{"formula": "monoclinic Mg5Si2O8F2", "sg": "P2_1/c", "xc": "r²SCAN", "V/N [Å³ per atom]": 10.4, "experiment": "volume 10.29 Å³/atom (296 K, diffraction)"}
{"formula": "orthorhombic perovskite KCdF3", "xc": "r²SCAN", "V/N [Å³ per atom]": 16.2, "experiment": "volume 16.13 Å³/atom (diffraction)"}
{"formula": "trigonal K3Nb3O6(BO3)2", "sg": "P31m", "xc": "r²SCAN", "V/N [Å³ per atom]": 13.3, "experiment": "volume 13.16 Å³/atom (diffraction)"}
{"formula": "tetragonal CaCuSF", "sg": "P4/nmm", "xc": "r²SCAN", "V/N [Å³ per atom]": 15.0}
{"formula": "orthorhombic Li2Hg8In3", "sg": "Cmmm", "xc": "r²SCAN", "V/N [Å³ per atom]": 24.5}
{"formula": "NbVO4", "sg": "P21/c", "xc": "r²SCAN+U", "V/N [Å³ per atom]": 10.8}
{"formula": "cubic CeP", "sg": "Fm-3m", "xc": "r²SCAN+rVV10", "V/N [Å³ per atom]": 25.6, "experiment": "volume 25.63 Å³/atom (diffraction)"}
{"formula": "rhombohedral ZnMn2SnO6", "sg": "R3", "xc": "r²SCAN+U", "V/N [Å³ per atom]": 10.9}
{"formula": "weissbergite (TlSbS2)", "sg": "P-1", "xc": "r²SCAN+rVV10", "V/N [Å³ per atom]": 26.7, "experiment": "volume 26.66 Å³/atom (diffraction)"}
{"formula": "hexagonal YSF", "xc": "r²SCAN", "V/N [Å³ per atom]": 19.8, "experiment": "volume 19.75 Å³/atom (diffraction)"}
{"formula": "rhombohedral Sb2TeS2", "sg": "R3m", "xc": "r²SCAN+rVV10", "V/N [Å³ per atom]": 26.9}
{"formula": "RbTlO2", "sg": "R-3m", "xc": "r²SCAN", "V/N [Å³ per atom]": 16.8}
{"formula": "SrMgAsF", "sg": "P4/nmm", "xc": "r²SCAN", "V/N [Å³ per atom]": 20.8}
{"formula": "orthorhombic Ta2Ni3S8", "sg": "Pbam", "xc": "r²SCAN", "V/N [Å³ per atom]": 18.9, "experiment": "volume 18.10 Å³/atom (diffraction)"}
{"formula": "trigonal K2Al2Sb2O7", "sg": "P-3m1", "xc": "r²SCAN", "V/N [Å³ per atom]": 17.1, "experiment": "volume 17.00 Å³/atom (293 K, diffraction)"}
{"formula": "orthorhombic Nb(S2)(P2S6)", "sg": "Cmce", "xc": "r²SCAN+rVV10", "V/N [Å³ per atom]": 25.6, "experiment": "volume 25.61 Å³/atom (diffraction)"}
{"formula": "orthorhombic Sr2PdO3", "sg": "Immm", "xc": "r²SCAN", "V/N [Å³ per atom]": 15.1, "experiment": "volume 15.05 Å³/atom (diffraction)"}
{"formula": "hexagonal W2MoS6", "sg": "P-6m2", "xc": "r²SCAN+rVV10", "V/N [Å³ per atom]": 18.7}
{"formula": "rhombohedral CaSnN2", "sg": "R-3m", "xc": "r²SCAN", "V/N [Å³ per atom]": 13.1}
{"formula": "monoclinic Sb3TeS6", "sg": "P2_1/m", "xc": "r²SCAN+rVV10", "V/N [Å³ per atom]": 26.6}
{"formula": "cubic Mg3HgSe4", "sg": "P-43m", "xc": "r²SCAN+rVV10", "V/N [Å³ per atom]": 26.7}
{"formula": "tetragonal BaSrHf2O6", "sg": "I-42m", "xc": "r²SCAN", "V/N [Å³ per atom]": 14.1}
{"formula": "tetragonal GdBi2O4I", "sg": "P4/mmm", "xc": "r²SCAN", "V/N [Å³ per atom]": 18.8, "experiment": "volume 18.45 Å³/atom (diffraction)"}
{"formula": "Chevrel-phase YMo6S8", "xc": "r²SCAN", "V/N [Å³ per atom]": 18.2}
{"formula": "Ruddlesden-Popper Sr2ZrO4", "sg": "I4/mmm", "xc": "r²SCAN", "V/N [Å³ per atom]": 15.5}
{"formula": "trigonal MgRu2O6", "sg": "P321", "xc": "r²SCAN", "V/N [Å³ per atom]": 10.1}
{"formula": "As2Se3", "sg": "P-3m1", "xc": "r²SCAN+rVV10", "V/N [Å³ per atom]": 23.4, "experiment": "As2Se3 (P21/c): volume 25.93 Å³/atom (diffraction)"}
{"formula": "orthorhombic Zn2NF", "sg": "Pna2_1", "xc": "r²SCAN", "V/N [Å³ per atom]": 16.2}
{"formula": "cubic Y2C", "sg": "Fd-3m", "xc": "r²SCAN", "V/N [Å³ per atom]": 23.0, "experiment": "Y2C (R-3m): volume 22.71 Å³/atom (diffraction)"}
{"formula": "TiSnO4", "sg": "I-4m2", "xc": "r²SCAN", "V/N [Å³ per atom]": 12.6}
{"formula": "orthorhombic Cs2ZrSe3", "sg": "Cmcm", "xc": "r²SCAN+rVV10", "V/N [Å³ per atom]": 36.8}
{"formula": "KBPO4F", "sg": "Cc", "xc": "r²SCAN", "V/N [Å³ per atom]": 12.9}